Computed values

Formula & Space group & Case & expt. & Method & Remark & Result \\
\hline
FeB-type HfSi & - & - & a = 6.889, b = 3.772, c = 5.223 Å (diffraction, on the paper's own axes), density = 10.27 g/cm³ (FeB type) & DFT (PBE) & - & lattice constant a 6.909 Å; lattice constant b 3.799 Å; lattice constant c 5.253 Å; density 9.951 g/cm³; mean distance to the nearest neighbour 2.594 Å; shortest distance between two atoms 2.476 Å \\
cubic CuAg$_3$I$_4$ & P$\bar{4}$3m & - & - & MACE-MPA-0 (machine-learned potential) & - & formation energy -0.37 eV per atom \\
cubic VNiSi & F$\bar{4}$3m & - & - & DFT (PBEsol) & - & volume 13.3 Å³ per atom \\
Y2CO & R-3m & (10-10) surface, 6.0 Å film & - & DFT (PBE) & doubtful: it includes the strain energy of another functional's geometry & surface energy 2.06 J/m² \\
rhombohedral CdHgSSe (11$\bar{2}$0) & R3m & 4.3 Å film & - & DFT (PBE) & - & surface energy 0.16 J/m² \\
rhombohedral CdZnS$_2$ & R3m & - & - & Stillinger-Weber (force field) & - & volume 22.2 Å³ per atom \\
low cristobalite (SiO$_2$) & - & (001) surface plane, 5.3 Å film & SiO2 (amorphous): electron affinity = 0.9 eV (298 K) & DFT-LDA & - & electron affinity 4.93 eV \\
orthorhombic GeSi$_3$ (100) & Pmn2$_1$ & 11.6 Å film, hydrogen-capped & - & DFT (PBEsol) & - & electron affinity 3.69 eV \\
NbWTe4 & Pmn21 & sheet, 1 layer & - & PBE+D3(BJ) & - & cleavage energy 0.65 J/m² \\
monoclinic ScBiSb$_2$Te$_6$ & Cm & two-dimensional (2D) nanosheet, 2 layers & - & DFT-LDA & doubtful & mean electron effective mass 0.18 electron masses \\
tetragonal Al$_2$Rh & P4/mmm & neutral Rh vacancy, 24-atom cell & - & DFT (r2SCAN) & - & mean outward shift of the defect site's first shell of neighbours -0.028 Å; largest shift of a host atom 0.079 Å \\
In2TeS & - & sheet & - & DFT (r2SCAN) & doubtful & electron affinity 4.07 eV \\